Calculated properties

NaLuO2 [P63/mmc], -1% uniaxial strain along [1-100]
functional: PBEsol
total (electronic + ionic) dielectric constant: 14.7

Cs2MoOF5 [I4mm]
functional: r2SCAN
lowest ω_opt(Γ) (< 0 if imaginary): 55.73 1/cm

Ba3HfSn2O9 [P-3m1]
functional: vdW-DF3-opt1
direction-averaged hole mass m_h (harmonic mean): 1.101 mₑ

Cs2NaAuO [P4/mmm]
functional: HSE06
calculated direct band gap: 1.706 eV

IrCu2 [C2/m]
functional: vdW-DF3-opt2
electronic density of states near the Fermi level (within about 0.2 eV): 1.176 states/eV per atom

V2Ru3Zn [P4/mmm]
functional: PBEsol
volume: 13.2 Å³ per atom

Mg4Cd3O7 [I4/mmm]
functional: PBEsol
elastic stiffness coefficient c13: 98.87 GPa
elastic stiffness coefficient c33: 230.8 GPa
elastic stiffness coefficient c44: 68.74 GPa
ν (Hill average): 0.296
longitudinal wave speed c_L in a polycrystal: 6.468 km/s
isotropic aggregate V_S: 3.480 km/s

kesterite-type copper zinc tin selenide, uniaxial strain ε = -3% along [001]
functional: PBEsol
calculated band gap E_g: 0.00 eV
lab value: unstrained Cu2ZnSnSe4 (kesterite, I-4): band gap = 1.0 eV (approximate value)

CsNaLiTaS4 [I-4], at 4 GPa
functional: SCAN0
calculated band gap E_g: 4.50 eV

Zn3Sc2O6 [R3m]
functional: PET-OMat-S (machine-learned potential)
elastic stiffness coefficient c44: 44.86 GPa
ν (Hill average): 0.335
longitudinal wave speed c_L in a polycrystal: 6.794 km/s
isotropic aggregate V_S: 3.387 km/s
elastic-constant Debye temperature T_D: 486.2 K

Hg5S3SeTe [Imm2]
functional: PET-OMAD-S (machine-learned potential)
remark: without LO-TO splitting
ω_max(Γ): 246 1/cm

KNa2BiBr6 [R3], +1.6% biaxial strain in the (0001) plane, other dimensions held
functional: r2SCAN
remark: without LO-TO splitting
ω_max(Γ): 160 1/cm

HfNiBi [F-43m], ε_biax = +3% in the (110) plane, all other strains zero
functional: r2SCAN
average nearest-neighbour interatomic distance: 2.722 Å
smallest first-neighbour distance of nickel: 2.722 Å
maximum first-shell Ni–neighbour separation r_max: 2.768 Å

TaSi2 [Cmcm]
functional: LDA
volume: 14.5 Å³ per atom
lab value: TaSi2 (P6422): volume = 14.47 Å³/atom (diffraction)

HfV2C2 [Immm]
functional: r2SCAN
ρ: 8.400 g cm⁻³
average nearest-neighbour interatomic distance: 2.062 Å
length of lattice vector a: 3.092 Å
unit-cell edge length b: 3.993 Å
lattice constant c: 9.747 Å
average Hf-site bond length (4 nearest neighbors): 2.261 Å

LaAg2InO4 [P-3m1]
functional: LDA (VWN)
calculated direct band gap: 1.106 eV